Calculated properties

1. NbTaSe₂Te₂, freestanding sheet: PBE+rVV10L DOS near EF (about ±0.4 eV) 0.708 states/eV per atom
2. ZrTiH2 (Pmmm): AM05 DOS near EF (about ±0.4 eV) 0.620 states/eV per atom
3. Cu₃SbSe₄ (I4̄2m), Cd_Cu center (site 1 of 2), 8.33% Cd: DFT-PBEsol (remark: doubtful: the average over energy may be far from the value at the Fermi level itself, and can even change the other way) DOS near EF (about ±0.4 eV) 0.416 states/eV per atom
4. AlFeCo₂ (P4/mmm): RPBE DOS near EF (about ±0.4 eV) 0.393 states/eV per atom, DOS spin polarization near EF 1.07 %, maximum atom-resolved spin moment 2.860 Bohr magnetons [experiment: CoFe0.5Al0.5 (Pm-3m): ordered moment 2.68 μB (film, 10 nm, for Fe, 300 K, XMCD sum rules)]
5. MoZrTe₄ (P2₁/m): DFT-r2SCAN DOS near EF (about ±0.4 eV) 0.368 states/eV per atom
6. Sn₃Ge₅ (R3): PBE+rVV10L DOS near EF (about ±0.4 eV) 0.396 states/eV per atom
7. MgBi (P-6m2), Au substituting for Bi, under +1% of biaxial strain in the (0001) plane, 1 in 18: DFT-PBE DOS near EF (about ±0.4 eV) 0.498 states/eV per atom
8. Ti₈CN₇ (Cmmm): DFT-PBEsol DOS near EF (about ±0.4 eV) 0.392 states/eV per atom
9. Nb3S4 (P63/m), Se substituting for S (6-fold site), 1 in 16: DFT-PBEsol (remark: doubtful) DOS near EF (about ±0.4 eV) 0.385 states/eV per atom
10. Ga₃Ti₂Hf₃ (P6₃/mcm): DFT (LDA) (remark: doubtful: the average over energy may be far from the value at the Fermi level itself, and can even change the other way) DOS near EF (about ±0.4 eV) 0.895 states/eV per atom
11. Ir₂MoZrSi₂ (Pmn2₁): DFT-r2SCAN DOS near EF (about ±0.4 eV) 0.507 states/eV per atom
12. AgO (P4₂/mmc), under -0.8% of biaxial strain in the (001) plane: PBE+D3(BJ) (remark: doubtful: the average over energy may be far from the value at the Fermi level itself, and can even change the other way) DOS near EF (about ±0.4 eV) 0.508 states/eV per atom
13. CoFe₇ (Im3̄m): LAK DOS near EF (about ±0.4 eV) 0.542 states/eV per atom, DOS spin polarization near EF -59.65 %, maximum atom-resolved spin moment 2.815 Bohr magnetons
14. NiCoSi₄ (P4/mmm): DFT (LDA) DOS near EF (about ±0.4 eV) 0.196 states/eV per atom
15. SnSi₄C₃Ge₂ (P3m1), neutral Sn_C center (site 2 of 3), 30-atom cell: DFT-PBEsol DOS near EF (about ±0.4 eV) 0.145 states/eV per atom
16. Pd₃RhCoFe₅ (P4mm): DFT-PBEsol DOS near EF (about ±0.4 eV) 0.988 states/eV per atom, DOS spin polarization near EF -45.89 %, maximum atom-resolved spin moment 3.008 Bohr magnetons